Computed values

Task: estimate the SevenNet-0+D3(BJ) (machine-learned potential) result for orthorhombic CuSiO$_{3}$ in Pmma ((001) in-plane biaxial strain of -0.5%) (remark: not the ground state).
Answer: strain energy E$_{s}$ 0.256 meV per atom and mean in-plane stress (negative in compression) -0.721 GPa

Task: estimate the MACE-MPA-0+D3(BJ) (machine-learned potential) result for monoclinic InAlTe$_{3}$ in P2$_{1}$/m (shear strain of +3.6% between the [010] and [001] directions).
Answer: strain energy E$_{s}$ 1.014 meV per atom and tangential stress 0.274 GPa

Q: What does HSE06 hybrid DFT give for rhombohedral In$_{2}$NSb in R3m (remark: doubtful)?
A: The mean density of states in a window of roughly ±0.2 eV centred on E$_{F}$ is 0.213 states/eV per atom and the mean carrier speed at the Fermi energy is 5.319 10⁵ m/s.

Q: What does rVV10 give for tetragonal Nb$_{2}$Te in P4/nmm?
A: The mean density of states in a window of roughly ±0.4 eV centred on E$_{F}$ is 0.716 states/eV per atom.

Q: What does DFT (PBEsol) give for cubic Zr$_{3}$TaN in Pm$\bar{3}$m?
A: The bulk modulus is 167 GPa.

Task: estimate the PET-OMat-S (machine-learned potential) result for tetragonal YFe$_{2}$GeSi in I4mm (remark: without LO-TO splitting).
Answer: highest optical phonon frequency at Γ 414 1/cm

Q: What does DFT (PBEsol) give for monoclinic BaSr$_{3}$Mg$_{2}$As$_{4}$ in Cm (uniaxial strain ε = -0.75% along [001]) (remark: doubtful)?
A: The relative permittivity ε$_{r}$ (electronic contribution, averaged over directions) is 9.126 and the isotropically averaged refractive index n(λ → ∞) is 3.021.

Task: estimate the WC result for monoclinic Na$_{2}$YScSeS$_{3}$ in Pm (remark: doubtful: it includes the strain energy of another functional's geometry).
Answer: energy relative to the composition-weighted average of Na$_{2}$YScSe$_{4}$ and Na$_{2}$YScS$_{4}$ in their P2/m forms 1.885 meV per atom

Q: What does DFT (PBEsol) give for hexagonal TaRuCo in P6$_{3}$/mmc (uniaxial strain ε = -3% along [0001])?
A: The mean density of states in a window of roughly ±0.2 eV centred on E$_{F}$ is 0.646 states/eV per atom, the strain energy E$_{s}$ is 16.40 meV per atom and the uniaxial stress (tension positive) is -13.49 GPa.

Task: estimate the HSE06+D3 result for orthorhombic CSe in Pnma.
Answer: theoretical lowest direct bandgap 4.237 eV

Q: What does PET-OMAD-S (machine-learned potential) give for monoclinic Hg$_{2}$Sn$_{2}$Bi$_{3}$As in C2?
A: The volume is 33 Å³ per atom.

Q: What does r2SCAN meta-GGA give for monoclinic Sc$_{2}$O$_{3}$?
A: The lattice parameter a is 13.24 Å, the unit-cell edge length b is 3.192 Å, the unit-cell parameter c is 7.995 Å, the density is 4.136 g/cm3, the average distance from each atom to its closest neighbor is 2.072 Å and the β (conventional cell) is 100.6 degrees.
When it is measured, the density is 4.163 g/cm³ (monoclinic).

Q: What does DFT (PBEsol) give for hexagonal CoNiP in P-62m?
A: The density is 7.888 g/cm3, the average distance from each atom to its closest neighbor is 2.198 Å, the lattice parameter a is 5.754 Å, the unit-cell parameter c is 3.273 Å and the average nearest-neighbor distance at the 11-coordinate Co site is 2.489 Å.

Task: estimate the DFT (PBEsol) result for cubic NiCuIn in F$\bar{4}$3m.
Answer: mean density of states in a window of roughly ±0.2 eV centred on E$_{F}$ 0.523 states/eV per atom, mean carrier speed at the Fermi energy 7.204 10⁵ m/s, isotropically averaged Drude plasma energy 7.039 eV and ⟨ρλ⟩ (orientational average) 7.763 10⁻¹⁶ Ω m²

Task: estimate the HSE06 hybrid DFT result for orthorhombic RbCu$_{2}$VS$_{4}$ in Ama2.
Answer: theoretical lowest direct bandgap 2.271 eV
Measurements on it find a band gap of 1.45 eV (optical measurement).

Task: estimate the r2SCAN meta-GGA result for MgHfPtZn in F-43m.
Answer: volume 17 Å³ per atom